First-principles data

1. VSb2 (I4/mcm): PW91 density of states within about 0.2 eV of the Fermi level 0.820 states/eV per atom
2. zinc-blende ZnS (F-43m), at 7.5 GPa: DFT-PBEsol shear modulus (Hill average) 32.65 GPa, Young's modulus (Hill average) 89.17 GPa, elastic constant C11 135.6 GPa, elastic constant C12 98.00 GPa, elastic constant C44 47.28 GPa [experiment: ZnS (F-43m) at ambient pressure: Young's modulus = 74.5 GPa (Cleartran grade); ZnS (cubic, F-43m) at ambient pressure: shear modulus = 31.5 GPa, C12 = 65 GPa (single crystal); ZnS (sphalerite, F-43m) at ambient pressure: C44 = 43.6 GPa (single crystal, 298 K); ZnS (zinc blende, F-43m) at ambient pressure: C11 = 98.1 GPa]
3. ordered Sc0.5In0.5N (R-3m): DFT-PBEsol bulk modulus 196 GPa
4. L12 ZrAl3 (Pm-3m): PET-OMat-S (machine-learned potential) shear modulus (Hill average) 63.40 GPa, Young's modulus (Hill average) 158.4 GPa, elastic constant C11 172.9 GPa, elastic constant C12 71.42 GPa, elastic constant C44 73.56 GPa, Poisson's ratio (Hill average) 0.249 [experiment: ZrAl3 (I4/mmm): Poisson's ratio = 0.19 (single crystal); ZrAl3 (phase not stated): Young's modulus = 196 GPa (phase of the measured sample not explicitly stated)]
5. ordered In0.25Al0.75P (P-4m2): rSCAN calculated smallest direct gap 1.893 eV
6. RhCuTi2 (P4/mmm): DFT-PBEsol formation energy -0.41 eV/atom
7. TaNb2 (Fd-3m), same cell size and shape as TaV2: PET-MAD-S 1.6 (machine-learned potential) (remark: without LO-TO splitting) highest zone-center phonon 503 cm-1
8. K2AgBiCl6 (Fm-3m): DFT-PBEsol hole mass (harmonic mean over directions) 0.375 m_e